Calculated properties

## C8H9NOS (space group P-1, #2), pressure: 1.5 GPa
r2SCAN+D3(BJ) results
hole mass (harmonic mean over directions): 2.366 m_e

## ScBiSn2Se2S3 (space group Cm, #8), under biaxial strain of +2.4% in the (001) plane
OFR2 results
hole mass (harmonic mean over directions): 0.418 m_e

## C23H12F3NO6Se4 (space group P-1, #2)
LDA results
hole mass (harmonic mean over directions): 3.150 m_e

## C7H7IN2S (space group P-1), at 2 GPa
r2SCAN+D3(BJ) results
hole mass (harmonic mean over directions): 1.968 m_e

## 2H-tungsten disulphide (space group P6_3/mmc, #194), applied [11-20]–[1-100] shear of +2.4%
r2SCAN+D3(BJ) results
hole mass (harmonic mean over directions): 0.642 m_e
energy relative to the unstrained cell: 3.204 meV/atom
shear stress: 2.378 GPa
experiment: WS2 (single layer, P63/mmc): hole mass = 0.4 m_e (monolayer, film, 110 K, ARPES)

## C8H4As2 (space group P2_1/c, #14), pressure: 2 GPa
rVV10 results
hole mass (harmonic mean over directions): 0.788 m_e

## NaS (space group Cmce), +0.75% shear strain between [100] and [010]
PBEsol results
remark: doubtful: it relaxed to a cell whose proportions differ from the given one's by over 8%
hole mass (harmonic mean over directions): 1.399 m_e
energy relative to the unstrained cell: 0.052 meV/atom
shear stress: 0.133 GPa

## Cd2K2STeSe (space group Cm, #8), under biaxial strain of -1.5% in the (001) plane
PBEsol results
remark: doubtful
hole mass (harmonic mean over directions): 0.456 m_e